Calculated properties

PET-OMAD-S+D3(BJ) (machine-learned potential) run on In3Al3P5Bi (Cm, no. 8) finished: formation energy from the elements = -0.19 eV atom⁻¹
r²SCAN run on tetragonal KN3 (I4/mcm), -1% uniaxial strain along [100] finished: mean atomic volume = 16.2 Å³ per atom; vs measured: unstrained KN3 (I4/mcm): volume = 16.62 Å³/atom (diffraction)
GGA-PBEsol run on SrHfPdAs2 (I-4m2, no. 119) finished: K_0 = 68 GPa
DD-RSH-CAM run on ordered Ge0.75Si0.25O2 (Pmmm, no. 47) finished: calculated lowest direct bandgap = 6.267 eV
BEEF-vdW run on In2Ga2N3As (Pmm2, no. 25), in the In2Al2N3As lattice finished: density of states within about 0.2 eV of the Fermi energy = 0.113 states/eV per atom
r²SCAN run on Ge4SnSe3Te2 (R3m) finished: hole effective mass (harmonic mean over directions) = 0.377 m₀
HSE run on HfZr4Ag (P4/mmm) finished: elastic stiffness constant C33 = 134.1 GPa, elastic stiffness constant C44 = 68.41 GPa, VRH Poisson's ratio = 0.293, isotropic aggregate V_P = 4.441 km s⁻¹, transverse acoustic velocity v_T in polycrystalline form = 2.401 km s⁻¹, Debye temperature Θ_D from the average sound velocity = 283.7 K
HSE run on AgAl (Amm2, no. 38) finished: density of states within about 0.2 eV of the Fermi energy = 0.182 states/eV per atom
GGA-PBEsol run on Cs4AuBr3 (Cmmm, no. 65) finished: formation energy from the elements = -1.46 eV atom⁻¹
MS0 run on A15 Nb3Pt (Pm-3n) finished: mean atomic volume = 17.0 Å³ per atom; vs measured: volume = 17.13 Å³/atom (diffraction)
rSCAN run on PbSnSeTe (C2/m, no. 12) (remark: doubtful: it includes the strain energy of another functional's geometry) finished: formation energy from the elements = -0.43 eV atom⁻¹
HSE03 run on SrCaN4 (C2) (remark: without LO-TO splitting) finished: highest optical phonon frequency at Γ = 1660 cm⁻¹
PET-OMAD-S (machine-learned potential) run on Mg2AlGeP (P21/m, no. 11) finished: formation energy from the elements = -0.31 eV atom⁻¹
GGA-PBEsol run on ordered Ta0.5Nb1.5Ni (Amm2, no. 38), biaxially strained by -0.8% in the (100) plane finished: density of states within about 0.2 eV of the Fermi energy = 0.815 states/eV per atom, energy relative to the unstrained structure = 0.961 meV/atom, average in-plane stress (tensile positive) = -1.237 GPa
PBEsol+D3(BJ) run on chalcopyrite LiInTe2 finished: calculated lowest direct bandgap = 1.592 eV; vs measured: band gap = 1.46 eV (chalcopyrite)
GGA-PBEsol run on Ra2YBiO6 (C2/m, no. 12) (remark: without LO-TO splitting) finished: highest optical phonon frequency at Γ = 678 cm⁻¹